Simulation summary

VGa$_3$ [Pm$\bar{3}$n, cubic]
functional: MACE-MPA-0 (machine-learned potential)
remark: not the ground state
atomic volume: 15.6 Å³/atom

WMoS$_2$Se$_2$ [P$\bar{6}$m2, hexagonal], uniaxial [1$\bar{1}$00] strain of +2%
functional: GFN1-xTB (tight binding)
atomic volume: 18.5 Å³/atom

MgSiSb$_2$ [Pna2$_1$, orthorhombic]
functional: GGA-PBE
atomic volume: 31.1 Å³/atom

Cd2ZnTe3 [I-4m2]
functional: RPBE
atomic volume: 35.1 Å³/atom

B$_2$NP [P3m1, trigonal], at p = 6 GPa
functional: PBE+D3(BJ)
atomic volume: 9.0 Å³/atom

ZrPtSi$_2$ [Pmn2$_1$, orthorhombic], under biaxial strain of +2.4% in the (010) plane
functional: GGA-PBE
atomic volume: 16.3 Å³/atom

SiGe [P3m1, trigonal]
functional: Tersoff (force field)
atomic volume: 21.3 Å³/atom

BiSbNb$_2$Cl$_{16}$ [C2, monoclinic], uniaxial [010] strain of +2%
functional: PET-OMat-S+D3(BJ) (machine-learned potential)
atomic volume: 29.1 Å³/atom

GeTiO3 [Amm2]
functional: GGA-PBE
atomic volume: 12.6 Å³/atom

In$_2$ZrN$_2$S$_2$ [P$\bar{6}$m2, hexagonal], at p = 2 GPa
functional: SevenNet-l3i5 (machine-learned potential)
atomic volume: 17.7 Å³/atom

CsLaCl4 [R-3m], at 1.5 GPa
functional: rSCAN
atomic volume: 31.9 Å³/atom

Ba$_3$SrTa$_2$O$_9$ [P$\bar{3}$m1, trigonal]
functional: MACE-MPA-0 (machine-learned potential)
atomic volume: 16.1 Å³/atom
expt.: Ba3SrTa2O9 (P63/mmc): volume = 16.34 Å³/atom (diffraction)

HfNbZrTiO$_8$ [I$\bar{4}$, tetragonal], under biaxial strain of +2.4% in the (001) plane
functional: SevenNet-l3i5 (machine-learned potential)
atomic volume: 11.6 Å³/atom

BiTaF$_8$ [Cmmm, orthorhombic], at p = 1.5 GPa
functional: MACE-MPA-0+D3(BJ) (machine-learned potential)
atomic volume: 14.0 Å³/atom

Co$_4$HfZrSi$_4$ [C2/m, monoclinic], under biaxial strain of +0.75% in the (100) plane
functional: GGA-PBE
atomic volume: 13.6 Å³/atom

Ta$_2$S$_5$ [Cmmm, orthorhombic]
functional: r2SCAN meta-GGA
atomic volume: 24.6 Å³/atom

wurtzite AlN [P63mc]
functional: PET-MAD-S 1.6 (machine-learned potential)
atomic volume: 10.4 Å³/atom
expt.: volume = 10.43 Å³/atom (diffraction)

HgZn$_3$Se$_2$Te$_2$ [Pmm2, orthorhombic]
functional: r2SCAN meta-GGA
atomic volume: 27.0 Å³/atom

HgS [P3$_1$21, trigonal], at p = 1 GPa
functional: GGA-PBEsol
atomic volume: 20.3 Å³/atom
expt.: HgS (P3221) at ambient pressure: volume = 23.55 Å³/atom (diffraction)

PtIrCu$_2$ [R3m, rhombohedral]
functional: SevenNet-l3i5 (machine-learned potential)
atomic volume: 13.8 Å³/atom

MnFe$_2$Co$_4$Ni$_5$ [Pmmm, orthorhombic], at p = 8 GPa
functional: GGA-PBEsol
atomic volume: 10.2 Å³/atom

LaMn2Si2 [I4/mmm]
functional: RPBE
atomic volume: 17.6 Å³/atom
expt.: volume = 17.96 Å³/atom (diffraction)

TeO$_2$ [P4$_3$2$_1$2, tetragonal]
functional: SevenNet-0 (machine-learned potential)
atomic volume: 15.8 Å³/atom
expt.: volume = 14.70 Å³/atom (diffraction)

EuNb$_2$O$_6$ [P4/mmm, tetragonal]
functional: MACE-MPA-0 (machine-learned potential)
atomic volume: 14.3 Å³/atom